Calculated properties

We ran DFT (PBEsol) on Cd6HgSe3Te4 (space group R3m) (remark: without LO-TO splitting) and found that its highest phonon wavenumber at q = 0 (without LO–TO splitting) is 185 cm⁻¹.

We ran PET-OMat-S (machine-learned potential) on Cu2CdGeSe3S (space group P1) and found that its Hill-averaged shear modulus G_H is 23.21 GPa, its Hill Young's modulus E_H is 61.46 GPa, its highest Γ-point phonon frequency of the simulation cell is 301.7 cm⁻¹, its excess enthalpy over a mechanical mixture of I-4 Cu2CdGeSe4 and I-4 Cu2CdGeS4 is 2.814 meV/atom, its isotropic Poisson ratio (VRH) is 0.324 and its polycrystalline longitudinal sound velocity is 4.123 km/s.

We ran DFT (PBEsol) on Sr2Bi2O2S3 (space group C2/m) and found that its polycrystalline shear wave velocity is 2.047 km/s and its elastic-constant Debye temperature T_D is 241.9 K.

When GaAl2BN4 (space group I-42m) (-2% biaxial strain in the (001) plane) is calculated with DFT (r2SCAN), the cell parameter a is 4.160 angstrom, the cell parameter along the c axis is 8.459 angstrom, the volumetric mass density is 4.322 g/cc, the ⟨d_NN⟩ is 1.714 angstrom, the distance from nitrogen to the closest atom in its first coordination shell is 1.608 angstrom and the longest center-to-vertex distance in the N coordination polyhedron is 1.608 angstrom.

We ran hybrid DFT (HSE06) on NbAgCu4 (space group F-43m) and found that its heat of formation is 0.17 eV/atom.

When TiNiCuIn (space group F-43m) is calculated with hybrid DFT (HSE06), the C44 is 82.48 GPa, the isotropic Poisson ratio (VRH) is 0.334, the polycrystalline longitudinal sound velocity is 5.150 km/s, the polycrystalline shear wave velocity is 2.571 km/s and the elastic-constant Debye temperature T_D is 352.7 K.

When Cs2PuBr6 (space group P-3m1) is calculated with PET-OMat-S (machine-learned potential), the Hill-averaged shear modulus G_H is 2.69 GPa, the Hill Young's modulus E_H is 7.21 GPa, the C11 is 17.14 GPa, the C12 is 6.42 GPa, the C13 is 3.17 GPa and the C33 is 10.54 GPa.

When BaSr2I6 (space group R-3m) is calculated with HISS, the calculated energy gap is 4.66 eV.

When Ge3Si7 (space group R3m) is calculated with hybrid DFT (HSE06), the calculated energy gap is 1.05 eV. As measured, Si0.7Ge0.3 (alloy, amorphous) has an optical gap of 1.55 eV (film, hydrogenated (a-Si1-xGex:H), glow discharge).

When MoCo2 (space group Cmcm) (under an applied pressure of 20 GPa) is calculated with HISS+SOC, the average volume per atom is 10.8 A^3/atom.

When baddeleyite-type NbNO (space group P21/c) (+1.5% biaxial strain in the (010) plane) is calculated with DSH, the calculated minimum direct band gap is 3.170 eV. Experiment gives NbNO (P21/c) a band gap of 2.1 eV (film).

When Co2NiSi3P6 (space group C2) is calculated with DFT (PBEsol), the average volume per atom is 16.3 A^3/atom.